formula & space group & system & functional & result & lab value \\
\hline
In5IrLa & P4/mmm & neutral Ir on the In site (IrIn) (12-fold site), 28-site supercell & DFT-PBE & density of states within about 0.4 eV of the Fermi level 0.425 states/eV per atom & - \\
rock-salt calcium selenide (001) & - & 17.9 Å slab & HSE06@PBE & ionization energy 5.39 eV & - \\
Ag2GeO3 & Pmmn & (100) surface, 9.1 Å film & DFT-PBEsol & mean distance to the nearest neighbour 1.883 Å; distance between the film's outermost nuclei 8.559 Å; shortest distance between two atoms 1.681 Å & - \\
C49 zirconium disilicide & - & - & DFT-r2SCAN & lattice constant a 3.688 Å; lattice constant b 14.87 Å; lattice constant c 3.665 Å & a = 3.72, b = 14.76, c = 3.67 Å (diffraction, on the paper's own axes) \\